Computed values

Formula  Space group  System  Functional  Remark  Volume [Å^3/atom]  experiment
Mo1 O6 Ta1 Ti1  P$\bar{3}$1c, trigonal  -  r²SCAN  -  11.3  -
ThCr2Si2-type BaRh$_2$As$_2$  -  -  r²SCAN  -  21.4  -
Pt2 Se10 Sn2 Ti1  P3m1, trigonal  +1.2% axial strain in the [1$\bar{1}$00] direction  rev-vdW-DF2  -  23.2  -
Cl3 Mo1  Pm$\bar{3}$m, cubic  -  SCAN+rVV10  -  26.8  Cl3 Mo1 (C2/c): volume = 22.32 Å³/atom (diffraction)
Mg2 O7 V2  C2/m, monoclinic  -  optB88-vdW  -  12.4  Mg2 O7 V2 (P-1): volume = 12.13 Å³/atom (diffraction)
Al1 Ni6  R$\bar{3}$, rhombohedral  -  PET-OMat-S (machine-learned potential)  -  11.1  -
Ba2 In1 Li6  P$\bar{3}$m1, trigonal  +1.5% axial strain in the [0001] direction  r²SCAN  -  29.5  -
TiCo2  C2/m  -  PET-OMat-S (machine-learned potential)  -  12.0  TiCo2 (Fd-3m): volume = 12.55 Å³/atom (diffraction)
N2 Ni1 O1 Sr3  P4/mmm, tetragonal  +1.5% biaxial strain parallel to (001)  r²SCAN  -  18.4  -
AlB2-type NbB$_2$  P6/mmm, hexagonal  +1.2% biaxial strain parallel to (10$\bar{1}$0)  HSE  -  9.3  -
In3Ga4P3As4  R3m  -  r²SCAN  -  24.1  -
Re1 S2 Te2 W1  Cm, monoclinic  -  HSE06+D3(BJ)  -  19.9  -
Ta5 W2  I4/mmm, tetragonal  -  GGA-PBEsol  -  17.0  -
MgCd3SSe3  P3m1  -  SevenNet-0 (machine-learned potential)  -  28.3  -
Hg1 P1 Ru2  Cmcm, orthorhombic  -  MACE-MPA-0 (machine-learned potential)  doubtful: it relaxed to a cell whose proportions differ from the given one's by over 8%  15.6  -
Sc4AsTeSe3  P-1  P-1 order with 44% unlike pairs  GGA-PBEsol  -  22.5  -
As1 In2 P1 S6  Pmmn, orthorhombic  -  r²SCAN  -  25.4  -
C12H8AgN5O3  #5  -  r2SCAN+D3(BJ)  -  10.7  volume = 11.46 Å³/atom (293 K, diffraction)
Ca6 Si5 Sn1 Sr6  P$\bar{6}$, hexagonal  -  r²SCAN  -  31.2  -
Nb3 Se8 Zr1  R$\bar{3}$m, rhombohedral  -1.2% biaxial strain parallel to (0001)  rev-vdW-DF2  -  22.6  -
Cr4 Mo2 V3  P$\bar{3}$m1, trigonal  -  GGA-PBEsol  -  12.7  -
Pb4ZnSeTe4  I4/mmm  -  SevenNet-l3i5 (machine-learned potential)  -  33.6  -
Pt2NiCu3  C2/m  -  GGA-PBEsol  -  12.5  -
C6 Cr3 Ti2 W1  C2/m, monoclinic  -4.5% axial strain in the [010] direction  GGA-PBEsol  -  8.9  -
VPt3  Pmmn  -  MEAM (force field)  -  14.5  VPt3 (Pm-3m): volume = 14.49 Å³/atom (diffraction)
Ag4 Mg8 Pd2 Si1 Sn1  C2/m, monoclinic  9 GPa  PET-MAD-S 1.6 (machine-learned potential)  -  16.1  -
C10H12P2O4  P-1  -  rVV10  -  10.4  -
MgNb2O6  P-31m  -  r2SCAN+rVV10  -  11.7  MgNb2O6 (Pbcn): volume = 11.31 Å³/atom (diffraction)
Cu1 In2 Pd1  P$\bar{6}$m2, hexagonal  -  GGA-PBEsol  -  17.6  -
In2SnP  P63/mmc  -  r²SCAN  -  24.6  -
Cu1 Hf1 Rh2  P4/mmm, tetragonal  -  LAK  -  15.3  -
Ge2 In1 O7 Sc1  C2/m, monoclinic  C2 ordered phase, 67% dissimilar pairs  r²SCAN  -  12.8  -